When GdMnC2 (Amm2) is calculated with r²SCAN, the density ρ is 7.50 g/cm³, the formation energy with respect to competing phases is -32 meV/atom, the cohesive energy E_c is 5.95 eV/atom and the DOS at E_F is 0.28 per eV per atom. We ran r2SCAN+U on NaLaNiRuO6 (C2/c) (element: Na) and found that its average Na binding energy is 4.24 eV/atom, its average voltage for full Na extraction is 4.24 V, its volume expansion on Na insertion, relative to the empty host is 2.5 %, its energy above competing phases after complete Na removal is 139 meV/atom and its maximum lattice strain upon complete sodium deintercalation is 2.3 %. We ran rev-vdW-DF2 on Cs2InGaBr6 (Fm-3m) and found that its E_form is -1.25 eV/atom. When Pb2MgTeO6 (R3) is calculated with r²SCAN, the density ρ is 8.62 g/cm³, the formation energy with respect to competing phases is 0 meV/atom and the cohesive energy E_c is 4.28 eV/atom. We ran PBE on Li4CuB4 (P-3m1) and found that its modulus of elasticity in shear is 30 GPa and its tensile modulus is 73 GPa. We ran r2SCAN+rVV10 on Ba2Si (Pnma) and found that its modulus of elasticity in shear is 13 GPa and its tensile modulus is 34 GPa. When ScZnGa (P-6m2) is calculated with r²SCAN, the density ρ is 5.74 g/cm³, the formation energy with respect to competing phases is 7 meV/atom, the cohesive energy E_c is 3.39 eV/atom and the DOS at E_F is 0.16 per eV per atom. We ran HSE06 on Sr2SiB2O7 (P-421m) and found that its net magnetic moment μ is 0.00 Bohr magnetons per atom. We ran r²SCAN on Li9Sm3Tl4 (C2) and found that its E_form is -0.27 eV/atom. When CaGd2SnC (P4/mmm) is calculated with r²SCAN, the density ρ is 6.63 g/cm³, the formation energy with respect to competing phases is 28 meV/atom, the cohesive energy E_c is 4.82 eV/atom and the DOS at E_F is 0.09 per eV per atom. We ran HSE06 on CaSc2ZrN4 (I4/mmm) and found that its theoretical band-gap energy is 0.85 eV. We ran r2SCAN+rVV10 on CsZn4BiAs2 (P4/mmm) and found that its modulus of elasticity in shear is 19 GPa and its tensile modulus is 48 GPa. When cubic Sr2NiIrO6 is calculated with r²SCAN, the net magnetic moment μ is 0.50 Bohr magnetons per atom. When Na2B2S5 (Cmcm) is calculated with PBE, the density ρ is 1.59 g/cm³, the formation energy with respect to competing phases is -21 meV/atom and the cohesive energy E_c is 4.04 eV/atom. We ran r²SCAN on Ba2In (Pnma) and found that its density ρ is 4.83 g/cm³, its formation energy with respect to competing phases is 10 meV/atom, its cohesive energy E_c is 2.59 eV/atom and its DOS at E_F is 1.28 per eV per atom. We ran r2SCAN+U+rVV10 on LuF3 (R-3c) and found that its density ρ is 5.95 g/cm³. Experiment gives LuF3 (Pnma) a density of 8.3 g/cm³. We ran r²SCAN on K2Si5S11 (P1) and found that its net magnetic moment μ is 0.00 Bohr magnetons per atom. When BaCdSn2Se6 (P1) is calculated with r2SCAN+rVV10, the average volume per atom is 30.0 Å3/atom. When Ca4Cu3Zn5 (Pm) is calculated with r²SCAN, the E_form is -0.23 eV/atom. We ran r2SCANh on KCaSb (F-43m) and found that its theoretical band-gap energy is 2.36 eV. We ran r2SCAN+rVV10 on RaS·8H2O (P2) and found that its E_form is -1.17 eV/atom. We ran r²SCAN on BaTi2SnO6 (P4mm) and found that its net magnetic moment μ is 0.00 Bohr magnetons per atom. We ran r²SCAN on LuWO4Cl (P-1) and found that its average volume per atom is 16.8 Å3/atom. We ran PBE on Cs12Au2S5 (Imm2) and found that its E_form is -0.85 eV/atom. When Cu2CdSnTe4 (I-42m) is calculated with r2SCAN+rVV10, the theoretical band-gap energy is 0.19 eV. We ran r²SCAN on Li3AlN2 (Pn-3m) and found that its average volume per atom is 8.3 Å3/atom. In the lab, Li3AlN2 (Ia-3) shows a volume of 8.87 Å³/atom (diffraction). When SrGeN2 (P2_1/c) is calculated with r²SCAN, the density ρ is 5.14 g/cm³ and the cohesive energy E_c is 4.52 eV/atom. We ran r²SCAN on YPaB8 (Cmmm) and found that its average volume per atom is 10.1 Å3/atom. When Ca4AsBr5 (C2/m) is calculated with HSEsol, the average volume per atom is 30.7 Å3/atom. We ran PBE on Sb2O3 (Pnma) and found that its average volume per atom is 19.5 Å3/atom. Experimentally, Sb2O3 (Fd-3m) has a volume of 17.10 Å³/atom (diffraction). When WCoSi (Cmcm) is calculated with r²SCAN, the B_0 is 305 GPa. We ran RPBE on Y2O3 (R-3c) (compare: structure) and found that its RPBE band gap is 4.65 eV. In experiments on Y2O3 (Ia-3), the band gap is 5.7 eV.